r2SCAN run on UAsTe (P4/nmm, #129) finished: mean atomic volume = 26 Å^3/atom; vs experiment: volume = 25.36 Å³/atom (diffraction)
PBEsol run on AlIn₃NPAs₂ (Pmm2, #25) finished: mean atomic volume = 22 Å^3/atom